Simulation summary

PET-MAD-S 1.6+D3(BJ) (machine-learned potential) predicts that Mg2Cd3S3Se2 (R3m) has an elastic constant C44 of 15.22 GPa, a Poisson's ratio (Hill average) of 0.360, a longitudinal speed of sound in a polycrystal of 4.325 km/s, a transverse speed of sound in a polycrystal of 2.020 km/s and an elastic Debye temperature of 230.9 K.

B3LYP gives Si substituting for B in Sr3B2O6 (R-3c) (1 in 8) a calculated widest gap near the Fermi level of 2.857 eV, a calculated gap between filled and empty levels of 2.573 eV, a net spin moment of the cell of 1 μB and a largest spin moment on one atom of 0.096 μB.

HSE06+D3(BJ) predicts that a sheet of HfTeSe4 (P2/m) (2 layers) has a calculated band gap of 1.42 eV.

SevenNet-l3i5 (machine-learned potential) predicts that a neutral Ta self-interstitial (Taᵢ) in Ta₄SnC₂As (P-6m2, #187) (pure-element reservoirs, 32-atom supercell) has a formation energy of 5.23 eV.

r2SCAN gives O substituting for N (site 2 of 3) in YWN3 (Pm) (1 in 21) a calculated widest gap near the Fermi level of 0.585 eV and a calculated gap between filled and empty levels of 0.000 eV.

HSE12 gives a (001)-oriented slab of Au₃Ga₂Al (~10 Å thick ({001} of the parent tetragonal lattice), outermost Au replaced by Pt) a density of states within about 0.2 eV of the Fermi level of 0.260 states/eV per atom.

HSE06 predicts that the (100) face of ordered GaP₀.₄Sb₀.₆ (Imm2, #44) (6.2 Å slab) has a calculated smallest direct gap of 0.874 eV. Experimentally, GaP0.4Sb0.6 (alloy, zinc blende, F-43m) has a band gap of 1.04 eV (film, 300 K, spectroscopic ellipsometry).

PBEsol predicts that a (001)-oriented slab of RhPt₂Bi₄ (approximately 12 Å thick, indexed in the unit cell of the ordered structure) has a work function of 4.26 eV.

r²SCAN+rVV10 predicts that Co replacing Si (Co_Si) (site 3 of 7) in Sn₅Si₇ (Pmm2, #25) (1/14 substitution) (remark: doubtful) has a net spin moment of the cell of 0.375 μB and a largest spin moment on one atom of 0.593 μB.

optB88-vdW gives VRu₂Ga (P4₂/mmc, #131) (remark: doubtful: it includes the strain energy of another functional's geometry) a formation energy of -0.36 eV per atom.

HSE06 predicts that a neutral Ag vacancy in AgGaGeSe4 (I-4) (56-atom cell) has a calculated widest gap near the Fermi level of 2.216 eV and a calculated gap between filled and empty levels of 0.000 eV. Experiment gives undoped Ag0.5Ga0.5Ge0.5Se2 (alloy, I-42d) a band gap of 1.86 eV.

HISS gives Co replacing Cr (Co_Cr) (4-fold site) in Ca₂Cr₂O₅ (Cm, #8) (1/8 substitution) (remark: not the ground state) a calculated widest gap near the Fermi level of 3.414 eV, a calculated gap between filled and empty levels of 3.414 eV, a net spin moment of the cell of 23 μB and a largest spin moment on one atom of 2.575 μB.

r2SCAN predicts that Au4Ag5InSn2 (P3m1) has a density of states within about 0.4 eV of the Fermi level of 0.294 states/eV per atom.

r2SCAN predicts that the (100) face of Pt₂Ni₅ (C2/m, #12) (4.0 Å slab) has a magnetic moment of 0.84 μB per atom.

r2SCAN predicts that BeAg₂SiTe₂Se₂ (C2, #5) (remark: doubtful) has a hole mass (harmonic mean over directions) of 0.759 m_e.

LDA predicts that a two-dimensional structure of ordered InTe₀.₂₅Se₀.₃₇₅S₀.₃₇₅ (Cm, #8) (layer count 2) (remark: doubtful) has an electron affinity of 4.72 eV.

PBEsol gives AlGa2Si3P3 (Cm) a formation energy of -0.28 eV per atom.

HISS gives a (100) film of HfZrSn2S8 (about 12 Å thick, with Se for the outermost S) a calculated smallest direct gap of 1.477 eV.

r²SCAN+D3(BJ) predicts that Mg replacing Sr (Mg_Sr) (8-fold site) in Sr₃WO₆ (P2₁/c, #14) (x_Mg = 16.7%) has a calculated widest gap near the Fermi level of 3.545 eV and a calculated gap between filled and empty levels of 3.545 eV.

SevenNet-0+D3(BJ) (machine-learned potential) predicts that ordered InTe₀.₅Se₀.₅ (P-6m2, #187) has a formation energy of -0.37 eV per atom.

PET-MAD-S 1.6 (machine-learned potential) gives Cd substituting for In (12-fold site) in YAgIn5 (P4/mmm) (1 in 20) a substitution energy of -0.04 eV.

r2SCAN predicts that a neutral Ge vacancy (V_Ge) (11-fold site) in Ti₂Fe₃Ge₂ (R3m, #160) (pure-element reservoirs, 28-atom supercell) (remark: doubtful: it includes the strain energy of another functional's geometry) has a formation energy of 4.25 eV.

SevenNet-0 (machine-learned potential) predicts that a neutral Cl vacancy (V_Cl) (site 1 of 2) in Na₃LuCl₆ (R3, #146) (pure-element reservoirs, 30-atom supercell) has a formation energy of 3.26 eV.

AK13 gives Nb replacing Hf (Nb_Hf) in NaBiHf₂O₆ (C2/m, #12) (1/6 substitution) (remark: doubtful: differences from other cells or methods may come from unequal k-meshes, smearings or other settings) a largest spin moment on one atom of 0.879 μB.

optB88-vdW gives AuAg₃In₈ (Pm-3m, #221) a density of states within about 0.4 eV of the Fermi level of 0.375 states/eV per atom.

r2SCAN gives the (11-20) face of La₂RuSi (R3m, #160) (4.2 Å slab) a work function of 3.25 eV.

r2SCAN gives Rb₂PdF₆ (Fm-3m, #225) a volume of 17.3 Å³ per atom. Experimentally, it has a volume of 17.48 Å³/atom (diffraction).

HSE06 gives a neutral Al vacancy (V_Al) in SrAl₂Te₄ (Cccm, #66) (cell size N_atoms = 28) a calculated gap between filled and empty levels of 0.000 eV.

r2SCAN gives the (100) surface of BaAu2Ga2 (I4/mmm) (4.5 Å film) a work function of 3.59 eV.

HSE12 predicts that Li replacing Mg (Li_Mg) (next to 1 Au, 8 Mg and 3 Pt) in Mg₇Pt₂Au₂ (Imm2, #44) (x_Li = 2.86%) has a density of states within about 0.4 eV of the Fermi level of 0.276 states/eV per atom.

PBEsol predicts that the (101) face of SrZn₂P₂ (I4/mmm, #139) (11.2 Å slab) has an ionization energy of 4.73 eV. In experiments on SrZn2P2 (P-3m1), the ionisation energy is 5 eV (powder, photoelectron yield spectroscopy).

r2SCAN predicts that Y2Cu2Te (P-6m2) has a density of states within about 0.4 eV of the Fermi level of 0.580 states/eV per atom.